Calculated properties

According to TASK, a neutral Br-site vacancy (V_Br) in NbOBrI₂ in C2/m (30-atom host supercell) has a net spin moment of the cell of 0.993 μB.
According to r²SCAN+SOC, the (010) surface of Sr2MgPt2Sn3 in Cm (11.1 Å film) has a density of states within about 0.2 eV of the Fermi level of 0.416 states/eV per atom.
According to OFR2, TiMoCu in P4/nmm (remark: doubtful: it includes the strain energy of another functional's geometry) has a formation energy of -0.2 eV/atom.
According to HSEsol, a sheet of MgGeF₄ in P1 (1L nanosheet) has a calculated band gap of 6.7 eV.
Measurements on Pb0.8Sn0.2Te (alloy, Fm-3m) find a band gap of 0.21 eV (300 K, p-type, electrolyte contact, near-surface region, capacitance-voltage extrapolation). According to HSE06, Pb₄SnTe₅ in Immm has a calculated smallest direct gap of 0.897 eV.
Experimentally, MgZn2O3 (alloy, P63mc) has a band gap of 3.99 eV (film, optical transmission). According to AM05, MgZn₂O₃ in Pmn2₁ has a calculated smallest direct gap of 1.413 eV.
At the PBEsol level, ordered Zn₀.₇₅Cd₀.₂₅O₂ in R3̄ shows a hole mass (harmonic mean over directions) of 1.129 m_e, a shear modulus (Hill average) of 57.17 GPa, a Young's modulus (Hill average) of 151.9 GPa, a highest zone-centre vibration of the computed cell of 859.2 cm⁻¹, an energy of mixing from ZnO2 and CdO2 in the Pa-3 structure of 20.29 meV/atom and a Poisson's ratio (Hill average) of 0.329.
At the PBEsol level, the (100) TbScGe surface in I4/mmm (d_slab = 8.4 Å) shows a mean distance to the nearest neighbour of 2.853 Å, a distance between the film's outermost nuclei of 6.954 Å and a shortest distance between two atoms of 2.718 Å.
According to HSE06+SOC, a neutral Te-on-Bi antisite (Te_Bi) in a sheet of SiBiTe₃ (30-atom host supercell) (remark: doubtful) has an electron affinity of 4.5 eV.
According to HSE06, a (110) film of ordered W₀.₄Mo₀.₆ (t ≈ 9 Å, outermost Mo atoms replaced with Co) (remark: doubtful: the result may owe much to the strain of another method's geometry) has a density of states within about 0.2 eV of the Fermi level of 0.475 states/eV per atom, a spin polarisation near the Fermi level of 3.83 % and a largest spin moment on one atom of 1.990 μB.
According to HSE06, a (0001) film of Ti₃W₄ (approximately 13 Å thick, {111} in cubic notation, with tantalum replacing the outermost tungsten) has a density of states within about 0.2 eV of the Fermi level of 0.925 states/eV per atom.
According to HSE06, Br incorporated on the Se sublattice (Br_Se) in a sheet of SnZnSSe (11.1% Br doping) (remark: doubtful) has a net spin moment of the cell of 1 μB.
At the SOGGA11 level, RhSi₂ in C2/m shows a density of states within about 0.4 eV of the Fermi level of 0.281 states/eV per atom.
According to r²SCAN+rVV10, a neutral Te-on-Li antisite (Te_Li) (6-fold site) in Li₂MnTeO₆ in C2 (30-atom host supercell) has a net spin moment of the cell of 12 μB and a largest spin moment on one atom of 3.379 μB.
According to rVV10, Ag substituting for Pb (5-fold site) in Pb3CdS4 in Imm2 (1 in 9) has a substitution energy of 1.5 eV.
According to HSE06, V₄Mo in R3̄m has a calculated band gap of 0.0 eV.
According to mBEEF, the (100) ordered Cs₀.₆Rb₀.₄I surface in C2/m (d_slab = 22.9 Å) (remark: doubtful: it includes the strain energy of another functional's geometry) has a surface energy of 0.2 J/m2.
At the rev-vdW-DF2 level, a neutral C interstitial in Zr4InSiC2 in P-6m2 (32-atom cell, from the pure elements) (remark: doubtful: it includes the strain energy of another functional's geometry) shows a formation energy of 0.5 eV.
According to r²SCAN0, Si incorporated on the N sublattice (Si_N) (site 1 of 3) in Ga₃AlN₃P in Pm (on 1 of 12 sublattice sites) (remark: doubtful) has a calculated widest gap near the Fermi level of 1.360 eV and a calculated gap between filled and empty levels of 1.360 eV.
At the PBEsol level, AgIn₁₂Bi₆ in R3̄ shows a lattice constant a of 11.54 Å, a lattice constant c of 13.77 Å, a density of 8.595 g/cm³, a mean distance to the nearest neighbour of 3.073 Å and a shortest distance between two atoms of 3.066 Å.
According to LDA, MgB2GeO6 in R-3 (remark: doubtful: it includes the strain energy of another functional's geometry) has a formation energy of -2.6 eV/atom.
At the r²SCAN+SOC level, a neutral Te-site vacancy (V_Te) (site 1 of 2) in Y₄SiPTe₂ in P2/m (32-site supercell, all Δμ = 0 relative to the elemental phases) (remark: doubtful: it includes the strain energy of another functional's geometry) shows a formation energy of 4.2 eV.
When NiMoO4 (C2/m) is measured, the band gap is 2.0 eV. According to r²SCAN, α-NiMoO4 in C2/m has a calculated widest gap near the Fermi level of 2.269 eV and a calculated gap between filled and empty levels of 2.269 eV.
According to PBEsol, ordered CdS₀.₂Se₀.₈ in I4/m has a volume of 22 Å³/atom.
At the HSE12s level, Sr₂CaGa₂Ge₂ in Immm shows a density of states within about 0.4 eV of the Fermi level of 0.255 states/eV per atom.
At the r²SCAN level, a neutral Y-on-Mg antisite (Y_Mg) in MgY₃Pd₄ in P4/mmm (32-atom host supercell) shows a mean outward shift of the defect site's first shell of neighbours of 0.019 Å and a largest shift of a host atom of 0.083 Å.
According to PET-OMat-S (machine-learned potential), the (100) Zn₂NI surface in Pnma (d_slab = 9.5 Å) has a surface energy of 0.5 J/m2.
According to r²SCAN-L, Sc₄Ir₂Zn in C2/m has a calculated band gap of 0.0 eV.
At the HSE06 level, Pt substituting for Sc in wolframite-type ScTaO4 in P2/c (25% Pt) shows a lattice constant a of 4.789 Å, a lattice constant b of 5.722 Å, a lattice constant c of 5.100 Å, a mean distance from the doped site to its 6 nearest neighbours of 2.109 Å and a change in volume per atom of 0.188 %.
At the M06-SX level, Ag₂HgSiOTeSe₂ in Cm (remark: doubtful: it includes the strain energy of another functional's geometry) shows an energy of mixing from Ag2HgSiOTe3 and Ag2HgSiOSe3 in the Cm structure of 5.841 meV/atom.
At the mBEEF level, In3Ga3B2As8 in Pm shows a calculated gap between filled and empty levels of 0.112 eV.
Experiment gives Pt (Fm-3m) a mean surface energy of 2.28 J/m² (solid at melting point). At the HSE06 level, the (311) Pt surface in Fm3̄m (d_slab = 5.9 Å) (remark: doubtful: it includes the strain energy of another functional's geometry) shows a surface energy of 1.8 J/m2.